Computed values

| Crystal | Space group | Case | Method | Volume [Å³/atom] | measured |
|---|---|---|---|---|---|
| Sc2InGaN4 | Cmmm | - | PET-OMAD-S (machine-learned potential) | 11.1 | - |
| body-centered cubic elemental tantalum | - | [001] axis strained uniaxially by -1% | r2SCAN meta-GGA | 18.0 | unstrained Ta (Im-3m): volume = 18.01 Å³/atom (diffraction) |
| PdPtSb2 | P-3m1 | - | SevenNet-l3i5 (machine-learned potential) | 21.5 | - |
| In₂S₄Te | C2/m, #12 | -2.25% equibiaxial strain in (001) | r²SCAN+D3(BJ) | 25.4 | - |
| AlAs₄BIn₂ | Amm2, #38 | +1.5% equibiaxial strain in (001) | DFT-LDA | 22.6 | - |
| Ba₃InO | Pm3̄m, #221 | - | DFT-LDA | 31.0 | - |
| AuMgSe₄Zn₂ | I4̄2m, #121 | +1.2% equibiaxial strain in (001) | r2SCAN meta-GGA | 24.4 | - |
| Mg2HgO3 | C2/c | - | r2SCAN meta-GGA | 11.2 | - |
| ordered Cd₀.₅Hg₀.₅Te | Pmc2₁, #26 | - | HSE06 hybrid DFT | 35.4 | - |
| Au3Zn2Al | Cmmm | at 7.5 GPa | HSE06 hybrid DFT | 15.1 | - |
| ordered Hf₀.₅Ti₀.₅SnC₂ | P3m1, #156 | -1% equibiaxial strain in (112̄0) | DFT (PBEsol) | 15.0 | - |
| ordered Ta₀.₈Nb₀.₂N | P6̄m2, #187 | - | OFR2 | 10.8 | - |
| fluorite-type plumbic oxide | - | - | HSE06 hybrid DFT | 12.2 | PbO2 (P42/mnm): volume = 13.87 Å³/atom (diffraction) |
| ordered Zr₀.₅Ti₀.₅V₂Mo₃ | C2/m, #12 | - | mBEEF | 15.0 | - |
| SrAl2O4 | Pnma | - | MACE-MPA-0 (machine-learned potential) | 10.5 | SrAl2O4 (P21): volume = 13.71 Å³/atom (diffraction) |
| beryllium telluride | F4̄3m, #216 | [001] axis strained uniaxially by -0.75% | GFN1-xTB (tight binding) | 21.4 | - |